First-principles data

compound  symmetry  case  functional  remark  result  lab value
NiRu  R-3m  -  RPBE  -  volume per atom 13 Å^3/atom  -
CrB-type yttrium monosilicide  -  -  DFT-PBE  -  volume per atom 22 Å^3/atom  -
α-Zr  P63/mmc  at 2 GPa  DFT-r2SCAN  -  density of electronic states g(E) within roughly 0.2 eV on either side of the Fermi level 0.844 states/eV per atom; average vF 3.774 10⁵ m/s; intraband plasma frequency ωp (isotropic average) 4.125 eV; free-carrier plasma energy in the ab plane 3.991 eV; intraband plasma energy for polarisation parallel to the c axis 4.381 eV; product of resistivity and electron mean free path, averaged over directions 14.33 10⁻¹⁶ Ω m²  -
fluorite-type niobium dihydride  -  -  DFT-PBE  -  compression modulus 179 GPa  -
AlRuTa2  I4/mmm  -  DFT-r2SCAN  without LO-TO splitting  highest-frequency Γ mode without LO–TO splitting 348 cm⁻¹  -
Al3As2Sb  I-4m2  -  DFT-PBEsol  -  formation energy -0.3 eV atom⁻¹  -
zinc telluride  -  under biaxial strain of -0.8% in the (001) plane  DFT-PBEsol  -  compression modulus 54 GPa  unstrained ZnTe (zincblende, F-43m): bulk modulus 51 GPa
Al2WTi  P4/mmm  with the lattice vectors of TiCuAl2  DFT-r2SCAN  doubtful  average vF 3.456 10⁵ m/s  -
cadmium telluride  -  -  DFT-PBE  -  volume per atom 36 Å^3/atom  volume 34.01 Å³/atom (diffraction)
B2 AgMg  -  pressurized to 5 GPa  DFT-r2SCAN  without LO-TO splitting  highest-frequency Γ mode without LO–TO splitting 230 cm⁻¹  -
hcp zinc  -  pressurized to 10 GPa  DFT-PBEsol  -  lattice constant a 2.638 angstrom; lattice constant c 4.235 angstrom; volumetric mass density 8.506 g/cm^3; ⟨dNN⟩ 2.608 angstrom; distance from zinc to the closest atom in its first coordination shell 2.608 angstrom; longest Zn bond length in the first coordination shell 2.638 angstrom  Zn (P63/mmc) at ambient pressure: density 7.13 g/cm³ (at STP); Zn (hex, P63/mmc) at ambient pressure: a = 2.66 Å
HfRuTi2N4  P4mm  -  SevenNet-0 (machine-learned potential)  doubtful: it relaxed to a cell whose proportions differ from the given one's by over 8%  volume per atom 11 Å^3/atom  -
B2 cobalt aluminide  -  -  AM05  -  volume per atom 11 Å^3/atom  -
Sr4Cl7F  P-43m  -  vdW-DF-C09  doubtful: the cell and its end members may not have kept one structure  excess enthalpy over a mechanical mixture of Fm-3m SrF2 and Fm-3m SrCl2 63.71 meV per atom  -
CsAu  Pm-3m  -  DFT (LDA)  -  directional harmonic mean hole mass ⟨1/mh*⟩⁻¹ 0.143 m_e  -
TiHfCN  P4/mmm  -  DFT-PBEsol  -  density of electronic states g(E) within roughly 0.2 eV on either side of the Fermi level 0.283 states/eV per atom; average vF 6.881 10⁵ m/s; polycrystalline shear modulus in the Voigt-Reuss-Hill approximation 200.7 GPa; polycrystalline Young's modulus (Hill) 483.2 GPa; elastic stiffness constant C11 551.7 GPa; elastic stiffness constant C12 183.7 GPa  -